Simulation summary

When LiMn3Cl8 [C2/m] is calculated with r2SCAN+U+rVV10, the cell volume per atom is 22 A^3/atom. When HgPu2Br6 [C2/m] is calculated with r2SCAN+rVV10, the cell volume per atom is 39 A^3/atom. We ran r2SCAN+rVV10 on CsH$_3$PO$_3$F [#14] and found that its cell volume per atom is 13 A^3/atom. Measurements on it find a volume of 13.86 Å³/atom (diffraction). We ran r2SCAN+rVV10 on LaZnBi$_2$ [#129] and found that its cell volume per atom is 28 A^3/atom. When Na$_3$PbIn$_3$O$_8$ [#166] is calculated with r2SCAN, the cell volume per atom is 14 A^3/atom. We ran r2SCAN+U on Ce$_5$V$_2$O$_{12}$ [#1] and found that its cell volume per atom is 14 A^3/atom. When Nb$_2$TeO$_8$ [#12] is calculated with r2SCAN, the cell volume per atom is 14 A^3/atom. When LiSmSn$_2$ [#63] is calculated with r2SCAN, the cell volume per atom is 24 A^3/atom.